Simulation summary

When Ba2PdTeO6 in Fm-3m is calculated with DFT-r2SCAN, the formation energy from the elements is -1.9 eV/atom.
When Ra2MnReO6 in Fm-3m is calculated with DFT-r2SCAN, the formation energy from the elements is -2.4 eV/atom.
We ran vdW-DF3-opt2 on GeSbAsTe in R3m and found that its formation energy from the elements is 0.0 eV/atom.
We ran DFT-r2SCAN on Li3NiFeO5 in C2 and found that its formation energy from the elements is -1.7 eV/atom.
We ran DFT-PBE on Th2MnAl4 in Cmcm and found that its formation energy from the elements is -0.3 eV/atom.
We ran r2SCAN+U on PrMn7O12 in Im-3 and found that its formation energy from the elements is -2.3 eV/atom.
When Rb4Mn3F12 in Cmmm is calculated with r2SCAN+U, the formation energy from the elements is -3.0 eV/atom.
When AgInTe2 in I-42d is calculated with DFT-r2SCAN, the formation energy from the elements is -0.4 eV/atom. Measurements on it find a formation enthalpy of -115.1 kJ/mol, or -0.2982 eV/atom (powder, 298 K, solid-state EMF at 420-489 K).
When Cr2SbAsO6 in R3 is calculated with r2SCAN+rVV10, the formation energy from the elements is -1.9 eV/atom.
When Ba7Ir6O19 in C2/m is calculated with DFT-r2SCAN, the formation energy from the elements is -1.9 eV/atom.
We ran r2SCAN+rVV10 on RbPaSe3 in P63/mmc and found that its formation energy from the elements is -1.5 eV/atom.
When GaCr2AsO8 in Imm2 is calculated with DFT-r2SCAN, the formation energy from the elements is -1.9 eV/atom.
We ran DFT-r2SCAN on MgNiSn in F-43m and found that its formation energy from the elements is -0.2 eV/atom.
We ran DFT-r2SCAN on HgPd4Te3 in Imm2 and found that its formation energy from the elements is -0.3 eV/atom.
When Li7Rh in P4/mmm is calculated with DFT-r2SCAN, the formation energy from the elements is 0.0 eV/atom.
When BeCN2 in Pmmn is calculated with r2SCAN+rVV10, the formation energy from the elements is -0.5 eV/atom.
When Co2O(PO4) in I41/amd is calculated with DFT-PBE, the formation energy from the elements is -1.4 eV/atom.
We ran r2SCAN+U on BaCrF4 in R-3 and found that its formation energy from the elements is -3.4 eV/atom.
When HgMn2O4 in I4_1/a is calculated with r2SCAN+U, the formation energy from the elements is -1.6 eV/atom.
When Rb3GdF6 in P21/c is calculated with r2SCAN+rVV10, the formation energy from the elements is -3.5 eV/atom.
We ran DFT-PBE on GdMg7 in Im-3m and found that its formation energy from the elements is 0.0 eV/atom.
When Na5InS4 in P-42_1c is calculated with DFT-r2SCAN, the formation energy from the elements is -1.2 eV/atom.
We ran r2SCANh on NaSrTaS4 in I-4 and found that its formation energy from the elements is -1.6 eV/atom.
When ScMgTl in P6_3/mmc is calculated with DFT-r2SCAN, the formation energy from the elements is -0.3 eV/atom.